First-principles data

Sn5C3 (space group No. 8) / PET-OMat-S (machine-learned potential) / V/N 20.9 Å³/atom
B1 holmium phosphide / r²SCAN (remark: not the ground state) / V/N 22.4 Å³/atom [experiment: volume 22.26 Å³/atom (diffraction)]
fluorite-type SnO2 (space group Fm-3m) / LDA (remark: doubtful) / electronic density of states near the Fermi level (within about 0.2 eV) 0.019 states/eV per atom
In2Ga3BN6 (space group No. 156) / GGA-PBEsol / electron effective mass 0.14 m₀
MoCo2 (space group No. 227), -2.4% biaxial strain in the (001) plane / GGA-PBEsol / V/N 11.4 Å³/atom
Pd3Pt3GeSi2 (space group No. 174) / RPBE / electronic density of states near the Fermi level (within about 0.2 eV) 0.186 states/eV per atom
HfSi5N8 (space group No. 6) / rev-vdW-DF2 / directional harmonic mean hole mass ⟨1/m_h*⟩⁻¹ 1.153 m₀
Cd2SSe (space group No. 156), on the lattice of Hg2SSe / GGA-PBE / single-crystal elastic constant C33 72.98 GPa / single-crystal elastic constant C44 14.20 GPa / Hill-averaged Poisson ratio 0.325 / longitudinal wave velocity of the polycrystalline aggregate 3.619 km/s / transverse elastic wave velocity in the polycrystal 1.842 km/s / Debye temperature Θ_D from the average sound velocity 200.2 K
LiCo2GaO4 (space group No. 12), +3% biaxial strain in the (001) plane, other dimensions held / GGA-PBEsol / nearest-neighbor distance averaged over all atoms 1.966 angstrom / shortest Li–X distance (X in the first shell) 2.100 angstrom / first-shell Li bond distance (max.) 2.100 angstrom
TaNb5Mo6Al4 (space group C2), +2.4% biaxial strain in the (001) plane / r²SCAN (remark: doubtful) / electronic density of states near the Fermi level (within about 0.4 eV) 0.812 states/eV per atom
WMoN2 (space group Pmm2), -1% biaxial strain in the (010) plane / GGA-PBE / first-shell Mo bond distance (max.) 2.227 angstrom / ε_⊥ (normal to the (010) plane) 0.632 %
Fe7Co (space group No. 229), -3% uniaxial strain along [110] / GGA-PBE / net magnetic moment μ 2.28 μB per atom